DFT results

crystal & space group & system & theory & remark & theoretical Eg [eV] & measured \\
\hline
GaSbTeO₆ & P312 & - & HSE06 & doubtful: two programs disagree under PBEsol & 2.54 & - \\
InScAl₃N₅ & R3m & - & PBE0 & - & 3.39 & - \\
rock-salt GaN & Fm-3m & - & LDA & - & 0.38 & GaN (wurtzite, P63mc): band gap = 3.3 eV \\
BaTeSeS & Pmm2 & - & mBEEF & - & 0.00 & - \\
SrTiBr6 & R-3m & - & r²SCAN & - & 1.74 & - \\
yttrium oxide fluoride & P4/nmm & - & HSE06 & - & 4.34 & YOF (R-3m): band gap = 7.2 eV (powder) \\
SrAuCuSi2 & I-4m2 & +1.6% uniaxial strain along [001] & MS0 & - & 0.00 & - \\
AlIn3Si2S2 & C2 & - & LDA & - & 0.70 & - \\
TaAuAg & P4/nmm & - & HSE12 & - & 0.00 & - \\
In₂Ga₂AlP₅ & R3m & - & HSE06 & - & 1.77 & - \\
Cs₂KRbTe₂ & P4̄m2 & - & HSE06 & - & 2.57 & - \\
rhombohedral C3S & R3m & under uniaxial strain of +1% in the [0001] direction & r²SCAN & - & 3.86 & - \\
Mg₂ScNbO₆ & Fm3̄m & - & HSE06 & - & 2.45 & - \\
MgS & P63mc & - & HSEsol & - & 4.40 & - \\
ScBiO3 & R-3 & at 2 GPa & SCAN & - & 2.62 & - \\
Mo₄VRu & P4/mmm & - & HSE06 & - & 0.00 & - \\